Calculations on HgZnGa4S8 (C2) (at 1.5 GPa) with revPBE yield a harmonic mean of the directional hole effective masses of 0.472 m0.

With r²SCAN, we obtain for Co3PtGeSi3 (No. 6) a cell volume per atom of 12.7 Å³/atom.

With LDA (VWN), we obtain for a two-dimensional (2D) nanosheet of ordered ZrS1.5Se0.5 (-0.8% in-plane biaxial strain) (remark: doubtful) a harmonic mean of the directional hole effective masses of 1.318 m0.

Calculations on 2H-WSSe (P63mc) (+2% biaxial strain in the (0001) plane) with HSE06@PBE yield a calculated lowest direct bandgap of 1.859 eV. Experimentally, WSSe (alloy, P63/mmc) has an optical gap of 1.77 eV (1 layer, micro-photoluminescence peak).

With GGA-PBE, we obtain for Zn2CdMgO4 (No. 8) (biaxially strained by +1% in the (001) plane) a longest Cd bond length in the first coordination shell of 2.210 Å and a strain component in the direction normal to (001) of -1.131 %.

With MS2, we obtain for ordered NiGe0.5Si0.5 (No. 31) an electronic density of states near the Fermi level (within about 0.2 eV) of 0.275 states/eV per atom.

With CHGNet 0.3.0 (machine-learned potential), we obtain for AuPdCs2F6 (No. 225) a cell volume per atom of 18.4 Å³/atom.

With GFN1-xTB (tight binding), we obtain for MoW3S5Se3 (No. 6) a cell volume per atom of 17.8 Å³/atom.